Ca1 Mg4 Rh1 (space group Pmma) | r²SCAN | volume 23 Å³ per atom
Ga1 Sb1 Sr1 (space group Pnma) | r2SCAN+rVV10 | volume 30 Å³ per atom
Ca3 Cd4 O8 Zn1 (space group C2/m) | r²SCAN | volume 13 Å³ per atom
Li1 Mn2 Na3 O6 (space group C2/m) | r2SCAN+U | volume 10 Å³ per atom
B1 Mg1 Pd1 Rh2 (space group P4/mmm) | r²SCAN | volume 14 Å³ per atom
Gd5 Si3 (space group P6_3/mcm) | r²SCAN | volume 26 Å³ per atom [experiment: volume = 25.19 Å³/atom (diffraction)]
Br5 La1 Ra1 (space group C2/c) | r2SCAN+rVV10 | volume 33 Å³ per atom
LaZn2Al5 (space group Immm) | r²SCAN | volume 19 Å³ per atom
Br6 Cu1 Np1 (space group C2) | r2SCAN+U+rVV10 | volume 32 Å³ per atom
Sc3CuIn2 (space group P4/mmm) | r²SCAN | volume 21 Å³ per atom
Ba1 Cu2 Si1 (space group Cmcm) | r²SCAN | volume 21 Å³ per atom
Al1 In3 La3 (space group C2/m) | r²SCAN | volume 30 Å³ per atom